DFT results

1. TiMoN2 (P-6, no. 174), bismuth atom occupying a molybdenum lattice site (Bi_Mo) (site 1 of 3), 1/9 substitution: SCAN near-Fermi-level density of states (DOS, window half-width ≈ 0.4 eV) 0.191 states/eV per atom
2. MgHgZnTe3 (P3m1): PBEsol lattice parameter a 4.477 angstrom, lattice constant c 11.04 angstrom
3. FeCoC2O6 (R-3), Cr substituting for Co, 1 in 4: LDA ΔE_sub -1.61 eV
4. BAlAsSb (P3m1): PBEsol lattice parameter a 3.760 angstrom, lattice constant c 6.665 angstrom, ρ_calc 4.770 g/cc, average nearest-neighbor distance ⟨d_NN⟩ 2.309 angstrom, shortest interatomic distance 2.254 angstrom
5. ordered Hf0.5Ti0.5O2 (Pmn21, no. 31), (100) facet, 7.8 Å thick film: PBEsol surface energy σ 0.53 J m-2
6. In2MnFeO6 (P-6m2, no. 187), mercury atom occupying an indium lattice site (Hg_In), 1/6 substitution: r2SCAN (remark: not the ground state) near-Fermi-level density of states (DOS, window half-width ≈ 0.4 eV) 0.139 states/eV per atom, spin polarization ratio near the Fermi energy 62.41 %, cell spin magnetic moment 25.99 μB, largest local spin magnetic moment μ_spin 3.719 μB
7. GeSSe (P3m1, no. 156), 2D sheet, 1-layer-thick film: HSE06 (remark: doubtful) electron affinity (EA) 5.68 eV
8. WSSe (P-3m1), sheet, 3 layers: r2SCAN (remark: doubtful) valence band maximum below the vacuum level 4.63 eV
9. Al2PO5 (P-1, no. 2): SevenNet-l3i5+D3(BJ) (machine-learned potential) G_Hill 60.55 GPa, VRH Young's modulus 153.6 GPa, maximum zone-centre phonon frequency ω_max of the modelled cell 1099 cm-1, Poisson's ratio (Voigt–Reuss–Hill average) 0.268, polycrystalline longitudinal elastic wave velocity v_l 7.431 km/s, polycrystalline transverse sound velocity 4.184 km/s
10. ordered W0.5Mo0.5S2 (Cm, no. 8): PBE0@PBE calculated E_gap 1.96 eV [measured: W0.5Mo0.5S2 (alloy, P63/mmc): band gap 1.4 eV (photoluminescence at ambient conditions)]
11. MoW3S12 (P4): HSE06@PBE calculated E_gap 1.39 eV
12. cubic strontium titanate, neutral strontium vacancy (V_Sr), supercell size: 35 atoms: PBEsol cell spin magnetic moment 1.981 μB, largest local spin magnetic moment μ_spin 0.109 μB